DFT results

paraelectric antimony sulphoiodide | r2SCAN+D3(BJ) | computed smallest direct gap: 2.013 eV [measured: smallest direct gap 1.88 eV (paraelectric, along c, 298 K, E parallel to c, absorption edge)]
SnGeSe$_{2}$ (space group Pmn2$_{1}$), +1.6% biaxial strain in (010), no Poisson relaxation | rev-vdW-DF2 | computed smallest direct gap: 0.857 eV
wurtzite GaP (space group P63mc), +0.8% uniaxial strain along [11-20] | PBE0@PBE | computed smallest direct gap: 2.736 eV [measured: GaP (P63mc): band gap 2.19 eV (nanostructure, film, 10 K, photoluminescence excitation)]
Sb$_{2}$S$_{3}$ (antimony(III) sulfide) (space group R$\bar{3}$m) | PBE+D3 | computed smallest direct gap: 0.256 eV [measured: Sb2S3 (Pnma): smallest direct gap 1.72 eV (single crystal, direct, optical absorption)]
ZrHfSiO6 (space group P2), +4.5% uniaxial strain along [010], other dimensions held | DFT-PBEsol | computed smallest direct gap: 4.687 eV
HfSiC$_{2}$ (space group P6$_{3}$mc) | DFT-PBEsol | computed smallest direct gap: 1.004 eV
InGa2AlO6 (space group R3) | HSE06@PBE | computed smallest direct gap: 4.052 eV
Al$_{3}$In$_{2}$P$_{3}$Sb$_{2}$ (space group Cm), at the lattice parameters of Al$_{3}$In$_{2}$As$_{3}$Sb$_{2}$ | DFT-PBE | computed smallest direct gap: 0.395 eV
Sc$_{2}$In$_{2}$YN$_{5}$ (space group R3m) | rSCAN | computed smallest direct gap: 1.553 eV
MgZn$_{3}$O$_{4}$ (space group Cm) | HSE06@PBE | computed smallest direct gap: 3.128 eV [measured: MgZn3O4 (alloy, P63mc): band gap 3.83 eV (film, optical absorption)]
InI$_{3}$ (indium triiodide), nanosheet | DFT (LDA) | computed smallest direct gap: 1.877 eV
LiAg$_{3}$O$_{2}$ (space group R$\bar{3}$m) | DFT-PBE | computed smallest direct gap: 0.893 eV